Crystal & Symmetry & Case & Theory & Remark & Result & experiment \\
\hline
MnAu$_2$Ga & Fm$\bar{3}$m & - & MACE-MPA-0 (machine-learned potential) & - & bulk modulus 118 GPa & - \\
CuCoPd$_2$As$_2$ & P$\bar{4}$m2 & - & HISS & doubtful: the cell isn't fully relaxed & density of states within about 0.2 eV of the Fermi level 0.384 states/eV per atom; spin polarisation near the Fermi level -1.70 %; largest spin moment on one atom 1.937 μB & - \\
W$_4$Se$_5$STe$_2$ & P1 & - & r2SCAN+D3(BJ) & - & density 9.093 g/cm³; mean distance to the nearest neighbour 2.518 Å; lattice constant a 6.675 Å; lattice constant b 6.675 Å; lattice constant c 6.982 Å; mean distance from S to its 3 nearest neighbours 2.414 Å & - \\
In$_2$SnS & R$\bar{3}$m & - & DFT-LDA & without LO-TO splitting & highest zone-center phonon 145 cm-1 & - \\
ZrAgCu & P$\bar{6}$m2 & - & AM05+SOC & - & formation energy -0.10 eV/atom & - \\
SrPbSO$_6$ & P312 & - & WC & without LO-TO splitting & highest zone-center phonon 679 cm-1 & - \\
HfSc$_2$Au & P4/mmm & - & WC+SOC & - & density of states within about 0.2 eV of the Fermi level 0.962 states/eV per atom; mean Fermi velocity 2.718 10⁵ m/s & - \\
Al$_4$P$_2$AsSb & Amm2 & -1.5% equibiaxial strain in (001) & r2SCAN meta-GGA & - & lowest optical phonon at the zone centre (negative if imaginary) 60.56 cm⁻¹; mean lattice thermal conductivity at 300 K 40.92 W/(m K); mean lattice thermal conductivity at 300 K with a single isotope of each element 41.66 W/(m K) & - \\
Mg$_2$Al$_2$S$_3$Te$_2$ & P$\bar{3}$m1 & - & optB86b-vdW & - & lowest optical phonon at the zone centre (negative if imaginary) 31.72 cm⁻¹ & - \\
RuCoNi$_2$Si$_8$ & P4/mmm & - & mBEEF & - & formation energy -0.33 eV/atom & - \\
Ta$_2$AsPO$_{10}$ & P$\bar{4}$m2 & - & MN15-L & - & calculated band gap 4.48 eV & - \\
Li3LaBi2 & P-3m1 & - & DFT-LDA & - & volume 22.9 Å³/atom & volume = 24.06 Å³/atom (200 K, diffraction) \\
SrCaHg$_2$Sn$_2$ & P3m1 & - & DFT (PBEsol) & - & density of states within about 0.2 eV of the Fermi level 0.152 states/eV per atom; shear modulus (Hill average) 28.81 GPa; Young's modulus (Hill average) 71.86 GPa; elastic constant C11 93.51 GPa; elastic constant C12 45.64 GPa; elastic constant C13 25.58 GPa & - \\
Ba$_6$Sn$_2$PbGe$_3$ & C2 & - & r2SCAN meta-GGA & - & mean distance from Sn to its 2 nearest neighbours 2.825 Å; mean distance from Pb to its 2 nearest neighbours 2.912 Å & - \\
In3BN2P2 & P-4m2 & +1.5% biaxial strain in the (001) plane, other dimensions held & HSE06 hybrid DFT & - & calculated band gap 0.00 eV & - \\
LaAlSeS & Pm & -0.8% equibiaxial strain in (001) & HSE06 hybrid DFT & - & calculated smallest direct gap 1.368 eV & - \\
RuMn & R$\bar{3}$m & - & HSE06 hybrid DFT & not the ground state; doubtful & density of states within about 0.2 eV of the Fermi level 0.995 states/eV per atom; mean Fermi velocity 4.592 10⁵ m/s & - \\
HfReSe$_2$Te$_2$ & P$\bar{6}$m2 & - & BEEF-vdW & without LO-TO splitting & highest zone-center phonon 242 cm-1 & - \\
LaZr$_3$N$_4$ & Pm$\bar{3}$m & - & DFT (PBEsol) & without LO-TO splitting & highest zone-center phonon 567 cm-1 & - \\
TaPd$_2$ & Cmcm & +1.6% equibiaxial strain in (001) & DFT (PBEsol) & - & lowest optical phonon at the zone centre (negative if imaginary) 51.54 cm⁻¹ & - \\
BaCaMo$_4$O$_8$ & Amm2 & - & r2SCAN meta-GGA & - & lowest optical phonon at the zone centre (negative if imaginary) 85.02 cm⁻¹ & - \\
HgGa$_2$Se$_2$ & R$\bar{3}$m & - & DFT (PBEsol) & doubtful & mean electronic relative permittivity 8.522; long-wavelength refractive index (mean over directions) 2.919 & - \\
Nb2GaSb3 & P-4m2 & - & HSE06 hybrid DFT & - & elastic constant C33 302.8 GPa; elastic constant C44 82.62 GPa; Poisson's ratio (Hill average) 0.216; longitudinal speed of sound in a polycrystal 5.417 km/s; transverse speed of sound in a polycrystal 3.261 km/s; elastic Debye temperature 395.0 K & - \\
SnNb2O6 & C2/c & - & DFT (PBEsol) & without LO-TO splitting & highest zone-center phonon 879 cm-1 & - \\